YV2Ga2 in I4/mmm, at 10 GPa by PBEsol → volume per atom 16 Å3/atom
CdI2-type NiO₂, -0.8% uniaxial strain along [1-100] by SevenNet-0+D3(BJ) (machine-learned potential) → volume per atom 10 Å3/atom
BaAg2PtAu in I4mm by MACE-MPA-0 (machine-learned potential) → volume per atom 24 Å3/atom
Cs2SrCaCl6 in Fm-3m by HSE06 → volume per atom 35 Å3/atom
Na₂SnGeCl₆ in R3 by HSE06 → volume per atom 32 Å3/atom
InCu₃S₂ in C2/m by LDA → volume per atom 16 Å3/atom
SrRuTeO₆ in P312, at 10 GPa by r²SCAN → volume per atom 13 Å3/atom
Rh in Fm-3m by MEAM (force field) → volume per atom 14 Å3/atom [experimental value: volume = 13.75 Å³/atom (diffraction)]
CaMnSi₂O₆ in R3̄, -3% uniaxial strain along [11-20] by PBEsol → volume per atom 12 Å3/atom [experimental value: unstrained CaMnSi2O6 (C2/c): volume = 11.65 Å³/atom (diffraction)]
LuNbO₄ in F4̄3m by r2SCAN+D3(BJ) → volume per atom 31 Å3/atom
MgScTi₂N in P4/mmm by PBEsol → volume per atom 15 Å3/atom
LaInGaAl₂ in Cmcm by HSE12s → volume per atom 22 Å3/atom